Calculated properties

[rev-vdW-DF2] trigonal SnPt₂S₆ (P3̄m1): calculated direct band gap = 1.076 eV
[r2SCAN] Sr2ZrTiO6 (P4/mmm): calculated direct band gap = 2.622 eV
[HSE06] Bi2S3, sheet, -2% biaxial strain in its plane: calculated direct band gap = 2.406 eV
[HSE03] ScInO3 (P63/mmc), +3% biaxial strain in the (10-10) plane: calculated direct band gap = 3.558 eV
[HSE06@PBE] hexagonal GaS (P6̄m2), fixed GaSe cell: calculated direct band gap = 1.583 eV; vs expt.: unstrained GaS (P63/mmc): smallest direct gap = 3.05 eV
[WC] tetragonal Hf₃GeO₈ (P4̄m2): calculated direct band gap = 1.180 eV
[HSE06@PBE] rhombohedral Al₂PAs (R3m), uniaxial strain ε = -1.5% along [0001]: calculated direct band gap = 2.842 eV
[PBEsol] cubic Ba₂ZnMoO₆ (Fm3̄m): calculated direct band gap = 2.393 eV